## MoSiC2 [P3m1], +3% biaxial strain in the (10-10) plane, other dimensions held
GGA-PBEsol results
remark: without LO-TO splitting
highest phonon wavenumber at q = 0 (without LO–TO splitting): 733 cm⁻¹

## Hf8Al4CN3 [P-3m1, no. 164]
PET-OMat-S (machine-learned potential) results
remark: without LO-TO splitting
highest phonon wavenumber at q = 0 (without LO–TO splitting): 622 cm⁻¹

## TiS2, two-dimensional (2D) nanosheet
GGA-PBEsol results
remark: without LO-TO splitting
highest phonon wavenumber at q = 0 (without LO–TO splitting): 387 cm⁻¹

## ScPb2TaO6 [Amm2, no. 38], uniaxial strain ε = -1% along [001]
GGA-PBEsol results
remark: without LO-TO splitting
highest phonon wavenumber at q = 0 (without LO–TO splitting): 738 cm⁻¹
experiment: unstrained ScPb2TaO6 (Fm-3m): highest zone-centre phonon = 823 cm⁻¹ (single crystal, Raman scattering)

## GaAlSb2 [P3m1, no. 156]
GGA-PBEsol results
remark: without LO-TO splitting
highest phonon wavenumber at q = 0 (without LO–TO splitting): 323 cm⁻¹

## B1 HfN, at 6 gigapascals
GGA-PBE results
remark: without LO-TO splitting
highest phonon wavenumber at q = 0 (without LO–TO splitting): 510 cm⁻¹

## Ca2Zn3Si [R-3m, no. 166]
PET-OMAD-S (machine-learned potential) results
remark: without LO-TO splitting
highest phonon wavenumber at q = 0 (without LO–TO splitting): 232 cm⁻¹

## WMoTe4, sheet
Stillinger-Weber (force field) results
remark: without LO-TO splitting
highest phonon wavenumber at q = 0 (without LO–TO splitting): 315 cm⁻¹